First-principles data

Formula  Space group  Case  experiment  Method  Remark  Result
double perovskite Ba2MnMoO6  #225  -  -  Boltzmann equation in the hybrid HSE06  without scattering by spins  κ_L anisotropy (max/min) at 300 K from the HSE06 phonon BTE 1.00; lowest principal lattice thermal conductivity κ_lat at T = 300 K with the HSE06 hybrid functional 3.22 W/m-K; average lattice thermal conductivity at 300 K from the Boltzmann transport equation (HSE06) 3.22 W/m-K
Zr3GeO8  P-43m  -  -  DFT-r2SCAN  -  clamped-ion permittivity ε_∞ computed with the r2SCAN functional 4.84
cadmium diarsenide  #98  -  -  r2SCAN+rVV10  -  atomic volume 24.9 Å³ per atom
indium(II) bromide  #52  -  -  HSE06+D3  -  formation enthalpy -0.86 eV/atom
MgZn4Te5  I-4  -  -  HSEsol  -  atomic volume 28.9 Å³ per atom
Ag2In2TeSe3  #5  -  -  r2SCAN+rVV10  -  bulk modulus K 51 GPa
Cu2CdGeTe2Se2(010) slab  #42  -  -  r2SCAN+rVV10  -  γ_surf 0.53 J/m^2
YScO2  #166  -  -  r2SCAN, with independent particles  -  extinction coefficient k of the film at 365 nm 0.75; optical constant n of the film at a wavelength of 365 nm 1.74
MnNiSi2  #4  -  -  DFT-r2SCAN  -  maximum local moment m_max 1.69 μ_B; volume magnetization μ_0M 0.00 T; unsigned degree of spin polarisation at E_F 0.00 %; energy of the lowest non-ferromagnetic order relative to the ferromagnetic state -29 meV per magnetic atom
Mg2AgIn  Fm-3m  -  -  Meep, on r2SCAN  -  dense-line contrast of the mask 95.7 %; mask-induced best-focus difference between two pitches 21.2 nm
CdSnAsP  #24  -  -  DFT-HSE06  -  calculated smallest direct gap 0.75 eV; calculated SOC-corrected band gap 0.69 eV
Li2NiO2(0001) slab  #164  -  -  r2SCAN+U  -  γ_surf 0.51 J/m^2
HfSi2  Fddd  -  -  DFT-r2SCAN  -  formation enthalpy -0.48 eV/atom
CsNaTiO3  #63  -  -  r2SCAN+rVV10  -  calculated bandgap 3.92 eV
indium(II) sulfide  #160  -  -  r2SCAN with the gap of HSE06, with independent particles  -  n_max at 1550 nm 2.71
ZnGa2GeN4(230) slab  #31  -  -  DFT-r2SCAN  -  γ_surf 1.81 J/m^2
Sc3Ir3Ge2B  #189  -  -  Ziman's formula (on r2SCAN's electron-phonon coupling, with PBEsol's spin-orbit correction)  -  temperature coefficient of the phonon-limited resistivity at 300 K 0.364 % per K
Tl2Hg3Se4  C2/c  -  -  r2SCAN+rVV10  -  ρ_calc 8.76 g cm⁻³; ΔE vs. competing phases -24 meV per atom; atomisation energy per atom 2.29 eV/atom
cubic boron monoarsenide  -  -  thermal conductivity = 1200 W/(m K) (300 K)  Boltzmann equation in r2SCAN  -  wave-like tunneling fraction of the lattice thermal conductivity at 300 K from the Boltzmann transport equation with r2SCAN 0.04 %; max/min LTC anisotropy at 300 K (DFT-r2SCAN + BTE) 1.00; 300 K lattice thermal conductivity (LTC) in the lowest-κ direction from r2SCAN Boltzmann transport calculations 1408.43 W/m-K; mean fractional phonon linewidth at T = 300 K from r²SCAN Boltzmann transport calculations 0.03 %; κ_l,avg (300 K, phonon BTE, r2SCAN) 1408.43 W/m-K
Ta4Nb4Ru  I4/mmm  (211) surface  -  r2SCAN+rVV10  -  γ_surf 3.12 J/m^2
Al3BN4  #1  treated as non-magnetic  -  DFT-HSE06  -  calculated bandgap 4.59 eV
Fe13Zn3  #38  -  -  r2SCAN, with independent particles  -  extinction coefficient k of the film at 365 nm 2.70; optical constant n of the film at a wavelength of 365 nm 2.40
Mg2Si2AsP3  #5  temperature: 300  -  Boltzmann equation in r2SCAN  -  Tr(κ_L)/3 (r2SCAN, T = 300 K) 19.64 W/m-K; 300 K lattice thermal conductivity (LTC) in the lowest-κ direction from r2SCAN Boltzmann transport calculations 18.44 W/m-K; max/min LTC anisotropy at 300 K (DFT-r2SCAN + BTE) 1.17; mean relative phonon linewidth at 300 K (r2SCAN) 0.6 %; wave-like tunneling fraction of the lattice thermal conductivity at 300 K from the Boltzmann transport equation with r2SCAN 0.55 %
Mg2HgZn2Se5(22-3) slab  #5  -  -  DFT-r2SCAN  -  γ_surf 0.42 J/m^2
Lu2CI2  #166  -  -  HSE06+D3  -  formation enthalpy -1.17 eV/atom
CdBe4Te5  #119  -  -  HSEsol  -  formation enthalpy -0.47 eV/atom
Ba3In2O5F2  #139  -  -  r2SCAN, harmonic  -  r2SCAN-calculated lowest optical vibrational frequency at Γ (minus sign for imaginary modes) 51 cm^-1; r2SCAN wavenumber of the highest optical mode at Γ excluding the non-analytical term 684 cm^-1; minimum r2SCAN phonon frequency at cell-doubling zone-boundary points (negative if imaginary) -53 cm^-1; phonon ω_min (r2SCAN, negative if imaginary, else 0) -53 cm^-1; maximum phonon frequency (r2SCAN) 705 cm^-1
BiCuO2  P21/m  (001) surface  -  r2SCAN+rVV10  -  ionization potential 4.39 eV
Bi4SeS2  #166  -  -  r2SCAN+rVV10  without scattering by electrons; metallic, and in good metals electrons carry most of the heat; the lattice part leaves out scattering by electrons, so may be too high  κ_ph,a (300 K, r2SCAN BTE) 2.14 W/m-K; κ_lat,b (300 K, BTE, r2SCAN) 2.14 W/m-K; lattice thermal conductivity along the c axis at 300 K (BTE, r2SCAN) 0.59 W/m-K; direction-averaged phonon thermal conductivity of the isotopically pure crystal at 300 K from the Boltzmann transport equation with r2SCAN 1.63 W/m-K; LTC in the direction of easiest heat flow at 300 K from the phonon Boltzmann equation at the r2SCAN level 2.14 W/m-K
Zr3Tc2In  P4/mmm  -  -  DFT-r2SCAN  -  magnetic moment 0.00 μB per atom
A15 Cr3Ge  -  -  density = 7.28 g/cm³ (cubic)  DFT-r2SCAN  -  ρ_calc 7.42 g cm⁻³; ΔE vs. competing phases 39 meV per atom; atomisation energy per atom 3.54 eV/atom; electronic DOS g(E_F) 0.61 per eV per atom
Co2ZnSn  #225  -  -  r2SCAN+rVV10  -  maximum local moment m_max 0.87 μ_B; volume magnetization μ_0M 0.00 T; unsigned degree of spin polarisation at E_F 0.00 %; energy of the lowest non-ferromagnetic order relative to the ferromagnetic state -31 meV per magnetic atom